First-principles data

* CdFe₂Te₄ (I4̄, tetragonal): r2SCAN+rVV10 bulk modulus 28 GPa
* K₂NiAlO₄ (I4̄, tetragonal): r2SCAN+U bulk modulus 70 GPa
* SrAg₂F₄ (P4/mmm, tetragonal): r2SCAN+rVV10 bulk modulus 81 GPa
* HgCd₂ (I4/mmm, tetragonal): r²SCAN bulk modulus 49 GPa
* BiCuO2F (P4mm): r²SCAN bulk modulus 85 GPa
* MgFe4V2O12 (Cm): r2SCAN+U bulk modulus 116 GPa
* CrNb8VO7 (P4/mmm): r²SCAN bulk modulus 228 GPa
* Zr3N4 (R-3m): r²SCAN bulk modulus 214 GPa; vs experiment: Zr3N4 (cubic, I-43d): bulk modulus 224 GPa
* Zr₇B₈N₃ (R3̄m, rhombohedral): r²SCAN bulk modulus 249 GPa
* Ca₂LuY₂Co₅C₅ (P4₂/mmc, tetragonal): r²SCAN bulk modulus 113 GPa
* ZrOSe (P4/nmm, tetragonal): r2SCAN+rVV10 bulk modulus 156 GPa
* Cs₄AgI₃ (Im3̄m, cubic): r²SCAN bulk modulus 11 GPa
* NbFeCoGa (F4̄3m, cubic): r²SCAN bulk modulus 176 GPa
* PtGaO₂ (R3̄m, rhombohedral): r²SCAN bulk modulus 220 GPa
* Tl₃LuCd₄Zn₆Mn₂Sc₂S₁₈ (R3̄m, rhombohedral): r²SCAN bulk modulus 62 GPa
* MnAlB₄ (I4̄m2, tetragonal): r²SCAN bulk modulus 176 GPa
* Co₂Pd₁₄S₇ (Fmm2, orthorhombic): r²SCAN bulk modulus 135 GPa
* YTiO₃ (Cc, monoclinic): r2SCAN+U bulk modulus 145 GPa; vs experiment: YTiO3 (GdFeO3-type perovskite, Pnma): bulk modulus 163 GPa (isothermal, from high-pressure compression)
* NdRuSi₂ (P2₁/m, monoclinic): r²SCAN bulk modulus 133 GPa
* Na₂Hg₂O₂(O₂) (P1̄, triclinic): r²SCAN bulk modulus 48 GPa
* Cu₂O₃ (dicopper trioxide) (Fdd2, orthorhombic): r²SCAN bulk modulus 118 GPa
* Sc₂ZrTc (Cmcm, orthorhombic): r²SCAN bulk modulus 88 GPa
* YPdPt₄Al₂ (I4/mmm, tetragonal): r²SCAN bulk modulus 181 GPa
* V₂Mo₃N₆ (P6₃/mcm, hexagonal): r²SCAN bulk modulus 272 GPa
* ZnNiFeGaO₅ (Pm, monoclinic): r2SCAN+U bulk modulus 154 GPa
* ThCo (I4₁/amd, tetragonal): r²SCAN bulk modulus 103 GPa
* Mg₂Co₆C (Fm3̄m, cubic): r²SCAN bulk modulus 143 GPa
* Fe₂Ni (I4/mmm, tetragonal): r²SCAN bulk modulus 181 GPa; vs experiment: Fe2Ni (alloy, Fm-3m): bulk modulus 101.6 GPa (298 K, adiabatic)
* Sr₁₂Co₄MnGa₆IrAs₆O₁₈ (C222, orthorhombic): r²SCAN bulk modulus 98 GPa
* Mn5Ga2O8 (I-42m): r2SCAN+U bulk modulus 87 GPa
* Cr₃PtN (P4̄m2, tetragonal): r²SCAN bulk modulus 165 GPa
* Ga₄GeSb₂Se (I4̄2m, tetragonal): r2SCAN+rVV10 bulk modulus 58 GPa